Computed values

[r²SCAN] Ta₂AsP (space group Imm2, #44): V/N = 16.6 Å³/atom
[PET-OMAD-S (machine-learned potential)] Li₂HfO₃ (space group C2/m, #12), biaxially strained by +2% in the (001) plane: V/N = 10.8 Å³/atom
[PBE] HfGe3O8 (space group Cmmm): V/N = 10.5 Å³/atom
[LDA] C54 TiSi₂, +1.2% [100] uniaxial strain: V/N = 13.7 Å³/atom; vs experiment: unstrained TiSi2 (Fddd): volume 14.14 Å³/atom (diffraction)
[PET-OMat-S (machine-learned potential)] RuIr (space group P6̄m2, #187): V/N = 14.1 Å³/atom
[LDA] ZrCl₄ (space group P2/c, #13), at 8 GPa: V/N = 20.2 Å³/atom; vs experiment: ZrCl4 (P2/c) at ambient pressure: volume 27.82 Å³/atom (diffraction)
[PBE+D3(BJ)] W₄SeTe₇ (space group Pm, #6), biaxially strained by +3% in the (001) plane: V/N = 24.8 Å³/atom
[r²SCAN] GaInO₃ (space group R3̄c, #167): V/N = 10.7 Å³/atom; vs experiment: GaInO3 (P63/mmc): volume 11.42 Å³/atom (diffraction)
[PBEsol] Cd₂Al₃GaS₈ (space group C2, #5), biaxially strained by +3% in the (010) plane: V/N = 22.5 Å³/atom
[EAM (force field)] CoPtCu (space group P3m1, #156): V/N = 12.4 Å³/atom
[PBE] anti-Ruddlesden-Popper Ba4Sb2O (space group I4/mmm), +1.5% uniaxial strain along [110]: V/N = 37.0 Å³/atom; vs experiment: unstrained Ba4Sb2O (I4/mmm): volume 33.55 Å³/atom (diffraction)
[SevenNet-l3i5+D3(BJ) (machine-learned potential)] alpha-Mg₃Sb₂: V/N = 25.5 Å³/atom; vs experiment: volume 26.18 Å³/atom (diffraction)
[LDA] Li₇TaO₆ (space group R3, #146), -0.5% [0001] uniaxial strain: V/N = 8.8 Å³/atom
[WC] SrHfSb₂Se₂ (space group P4mm, #99): V/N = 25.1 Å³/atom
[SevenNet-0 (machine-learned potential)] CrSi2 (space group P6422), -1.5% biaxial strain in the (0001) plane: V/N = 11.7 Å³/atom; vs experiment: unstrained CrSi2 (P6422): volume 12.02 Å³/atom (diffraction)
[MACE-MPA-0 (machine-learned potential)] Cu₂ZnHfSe₄ (space group I4̄, #82), +2% [001] uniaxial strain: V/N = 23.8 Å³/atom
[PBE] CdZn₃O₄ (space group Cm, #8): V/N = 13.5 Å³/atom
[PBE] SnSiO₄ (space group Pmn2₁, #31), biaxially strained by +0.5% in the (001) plane: V/N = 10.3 Å³/atom
[PBE] Pb₃CdSSe₃ (space group R3m, #160), biaxially strained by +2% in the (0001) plane: V/N = 28.5 Å³/atom
[PBEsol] Li2Cr2CS (space group P4mm): V/N = 11.7 Å³/atom
[LDA] lonsdaleite Ge: V/N = 22.2 Å³/atom; vs experiment: Ge (Fd-3m): volume 22.64 Å³/atom (298 K, diffraction)
[PBE] CrMoN₂ (space group P3̄m1, #164), biaxially strained by +1% in the (101̄0) plane (remark: doubtful): V/N = 9.3 Å³/atom
[PET-MAD-S 1.6 (machine-learned potential)] orthorhombic ZnGeN₂: V/N = 11.3 Å³/atom; vs experiment: volume 11.40 Å³/atom (diffraction)
[PBEsol+U] Mn₂Ta₂O₇ (space group Fd3̄m, #227), antiferromagnetic order between adjacent (001) planes: V/N = 12.2 Å³/atom